DFT results

trigonal Be2CdZnS4 (No. 156)
functional: GAM
static εr: 9.4

tetragonal GaAl2N3 (No. 119), -4.5% uniaxial strain along [001], other dimensions held
functional: DFT-HSE06
computed minimum vertical band gap: 4.974 eV
observed: GaAl2N3 (alloy, P63mc): band gap = 4.87 eV (film, optical transmittance and reflectance)

tetragonal CrFe4 (No. 139)
functional: PET-OMat-S (machine-learned potential)
remark: without LO-TO splitting
top zone-centre optical mode: 295 1/cm

cubic Li2NaZnF6 (No. 225)
functional: rMS-RPBEl
formation enthalpy: -2.00 eV per atom